{"formula": "AgCrTiS₄", "sg": "Imma, no. 74", "xc": "MACE-MPA-0 (machine-learned potential)", "Voigt–Reuss–Hill shear modulus [GPa]": 25.94, "Hill-averaged Young's modulus [GPa]": 70.57, "highest zone-center phonon frequency of the computed cell [1/cm]": 343.2, "Hill-averaged Poisson ratio": 0.360, "longitudinal sound velocity v_l (polycrystalline) [km s⁻¹]": 5.408, "v_t (polycrystal) [km s⁻¹]": 2.528}
{"formula": "Pb4SnTe5", "sg": "R-3m", "case": "(11-20) surface, 4.5 Å film", "lab value": "Pb0.8Sn0.2Te (alloy, Fm-3m): band gap = 0.21 eV (300 K, p-type, electrolyte contact, near-surface region, capacitance-voltage extrapolation)", "xc": "DFT-HSE06", "calculated minimum direct band gap [eV]": 1.585}
{"formula": "ordered H₂Cd₀.₅Zn₀.₅O₂", "sg": "P2/m, no. 10", "case": "sheet, 2L", "xc": "HSE06@PBE", "conduction band minimum below the vacuum level [eV]": 1.58}
{"formula": "titanium orthosilicate (TiSiO₄)", "sg": "Cmmm, no. 65", "case": "neutral Vac(Si) defect, calculated in a cell of 24 atoms", "xc": "DFT-HSE06", "calculated maximum gap around the Fermi energy [eV]": 1.609, "calculated HOMO-LUMO energy gap ΔE_HL [eV]": 0.779, "total spin moment per cell [Bohr magnetons]": 4, "maximum spin magnetic moment on a single atom [Bohr magnetons]": 0.957}
{"formula": "low quartz (silica)", "lab value": "volume = 12.56 Å³/atom (diffraction)", "xc": "non-SCC DFTB (tight binding)", "cell volume per atom [Å^3/atom]": 12.3}
{"formula": "(100) Ga₂AlP₃ surface", "sg": "I-4m2, no. 119", "case": "7.7 Å thick film", "xc": "DFT-PBE", "calculated E_g [eV]": 1.26}
{"formula": "(010) SnSi₂Ge₃ surface", "sg": "Imm2, no. 44", "case": "6.1-Å-thick slab passivated with hydrogen", "xc": "DFT-PBE", "conduction band minimum below the vacuum level [eV]": 3.33}
{"formula": "(0001) beta-silicon nitride surface", "sg": "P6₃/m, no. 176", "case": "5.8 Å thick film", "lab value": "Si3N4 (phase not stated): mean surface energy = 1.8 J/m² (clean powder surface)", "xc": "PBEsol+D3", "remark": "doubtful: it includes the strain energy of another functional's geometry", "surface formation energy [J m⁻²]": 3.12}